SrCaCu2O4 (P4/mmm) by DFT-PBE → cell volume per atom 13 A^3/atom
Ge3SnS2Te2 (P4/mmm) by DFT (LDA) → cell volume per atom 24 A^3/atom
MgZrAgTl (F-43m) by PET-OMat-S (machine-learned potential) → polycrystalline shear modulus in the Voigt-Reuss-Hill approximation 20.60 GPa, aggregate Young's modulus Y (VRH) 56.53 GPa, C11 85.68 GPa, C12 67.54 GPa, C44 35.34 GPa, Poisson's ratio (Voigt–Reuss–Hill average) 0.372
Zr2SeTe3 (P3m1) by PBE+D3(BJ) → heat of formation -0.9 eV/atom
PbTiO3 (PTO) (R3m) by DFT-PBEsol → lowest zone-centre optic mode frequency (negative when imaginary) 54.37 cm-1, ε∞ (isotropic average) 7.624, n∞ (orientational average) 2.761, Δn (ne − no) -0.155; vs lab value: PbTiO3 (P4mm): electronic permittivity 7 (300 K), refractive index 2.668 (ceramic, at 633 nm)
GeAs2S2Te2 (Imm2) by DFT-PBE → heat of formation 0.0 eV/atom
Re3S4Cl (P-1), -1.5% (001) biaxial strain by DFT (LDA) → electron effective mass m* 2.89 m_e
W2Mo (Fmmm), under uniaxial strain of -1.5% in the [100] direction by PET-OMat-S (machine-learned potential) → cell volume per atom 16 A^3/atom
Sr2HfFeO6 (Fm-3m), +0.8% biaxial strain in the (001) plane by DFT-PBEsol (remark: doubtful) → cell volume per atom 12 A^3/atom
LaAu (Pm-3m) by vdW-DF-C09 → heat of formation -0.7 eV/atom
TaNbO5 (C2/m), under uniaxial strain of -3.6% in the [010] direction by DFT-PBEsol → calculated minimum direct band gap 2.368 eV
HfCoNi2Si4 (Pm), at 10 GPa by DFT-PBEsol → near-Fermi-level density of states (DOS, window half-width ≈ 0.2 eV) 0.477 states/eV per atom
2H-silicon carbide (P6_3mc), -0.75% (0001) biaxial strain by rSCAN → lowest zone-centre optic mode frequency (negative when imaginary) 271.6 cm-1
AlSb (aluminum antimonide) by MACE-MPA-0 (machine-learned potential) → cell volume per atom 30 A^3/atom; vs lab value: volume 28.86 Å³/atom (diffraction)
TiSi2 (titanium disilicide) (Fm-3m) by rSCAN → near-Fermi-level density of states (DOS, window half-width ≈ 0.2 eV) 1.048 states/eV per atom, mean magnitude of the group velocity on the Fermi surface 3.691 10⁵ m/s
WSSe, sheet, +0.75% uniaxial strain along a shortest lattice vector by GFN1-xTB (tight binding) → strain-induced change in total energy 0.580 meV atom⁻¹, σ2D (uniaxial, tensile positive) 0.802 N/m
thortveitite-type magnesium pyroarsenate, +3% (010) biaxial strain by DFT-r2SCAN → strain-induced change in total energy 12.53 meV atom⁻¹, half-trace of the in-plane stress tensor (compression negative) 5.593 GPa
AuZn4Al5 (Cm) by PET-OMat-S (machine-learned potential) → heat of formation 0.0 eV/atom
Ta6CN2 (P312) by DFT (LDA) → heat of formation -1.0 eV/atom
NbW2 (I4/mmm) by SCAN → near-Fermi-level density of states (DOS, window half-width ≈ 0.2 eV) 0.378 states/eV per atom, mean magnitude of the group velocity on the Fermi surface 8.375 10⁵ m/s
In2S3 (R-3c) by HSE06@PBE → calculated energy gap 1.5 eV; vs lab value: In2S3 (β, I41/amd): band gap 2.0 eV
PbSn (I-4m2) by optB88-vdW → calculated energy gap 0.0 eV
Hf2NS (P4/mmm) by PET-OMAD-S (machine-learned potential) → B0 188 GPa
Li4Cd2PbSn (R-3m) by LDA (VWN) → calculated energy gap 0.0 eV